tetragonal ScPtCu₂ (space group No. 123), at 10 GPa
functional: hybrid DFT (HSE06)
volume: 14.0 Å³ per atom

orthorhombic Au₂CdSiSe₂Te₂ (space group No. 42)
functional: BLYP
volume: 32.1 Å³ per atom

tetragonal Ti₃Si (space group No. 139)
functional: WC
volume: 15.3 Å³ per atom

tetragonal MoCu₂Al (space group No. 99)
functional: MACE-MPA-0 (machine-learned potential)
volume: 13.4 Å³ per atom

Cs2Ga2As2O (space group C2/m)
functional: DFT (r2SCAN)
volume: 26.7 Å³ per atom

monoclinic SiSe₂F₅ (space group No. 12)
functional: DFT (LDA)
volume: 14.9 Å³ per atom

1T-TiS2 (space group P-3m1)
functional: vdW-DF2
volume: 21.4 Å³ per atom
experimental value: volume = 19.14 Å³/atom (diffraction)

Mg2Si (space group Fm-3m), -2.4% uniaxial strain along [001]
functional: PBEsol+D3(BJ)
volume: 20.0 Å³ per atom
experimental value: unstrained Mg2Si (Fm-3m): volume = 21.34 Å³/atom (diffraction)

tetragonal AgIn₂PSe₂ (space group No. 119), -0.5% biaxial strain in the (001) plane
functional: DFT (r2SCAN)
volume: 27.2 Å³ per atom

orthorhombic KAlSeTe (space group No. 24), +2.4% uniaxial strain along [010]
functional: PBEsol+D3(BJ)
remark: doubtful: it relaxed to a cell whose proportions differ from the given one's by over 8%
volume: 29.7 Å³ per atom

hexagonal YZrZn₆ (space group No. 187)
functional: DFT (r2SCAN)
volume: 17.0 Å³ per atom

Sb2Te2SeS (space group P-1)
functional: DFT (r2SCAN)
remark: doubtful: this method may have relaxed the cell to another structure than the given one
volume: 32.2 Å³ per atom

tetragonal LaVO₄
functional: CHGNet 0.3.0 (machine-learned potential)
volume: 15.6 Å³ per atom
experimental value: LaVO4 (P21/c): volume = 13.90 Å³/atom (293 K, diffraction)

wurtzite MgSe (space group No. 186)
functional: DFT (PBEsol)
volume: 26.1 Å³ per atom

cubic RbCs₂As (space group No. 225)
functional: DFT (LDA)
volume: 37.4 Å³ per atom

InGaZnO4 (space group R3m), -3% biaxial strain in the (0001) plane
functional: DFT (PBEsol)
volume: 11.3 Å³ per atom

hexagonal ZrNiSi (space group No. 189)
functional: MACE-MPA-0 (machine-learned potential)
volume: 15.1 Å³ per atom

YHBrI (space group P63mc), +1% uniaxial strain along [0001]
functional: PET-OMAD-S+D3(BJ) (machine-learned potential)
volume: 22.4 Å³ per atom

orthorhombic Ti₆Mn₃TlCd₂ (space group No. 65)
functional: HISS+SOC
volume: 15.7 Å³ per atom

trigonal In₂GaN₂As (space group No. 156)
functional: DFT (PBEsol)
volume: 17.6 Å³ per atom

RuPd2NiGe2 (space group P-4m2), +0.5% uniaxial strain along [001]
functional: HISS
volume: 14.1 Å³ per atom

monoclinic Pd₄AuIn (space group No. 12), at 12 GPa
functional: DFT (r2SCAN)
volume: 15.1 Å³ per atom

Mo₂GaC MAX phase, -1% biaxial strain in the (0001) plane
functional: MACE-MPA-0 (machine-learned potential)
volume: 13.1 Å³ per atom

trigonal ordered Mg₀.₅Hg₀.₂₅Zn₀.₂₅S (space group No. 156)
functional: DFT (r2SCAN)
volume: 22.7 Å³ per atom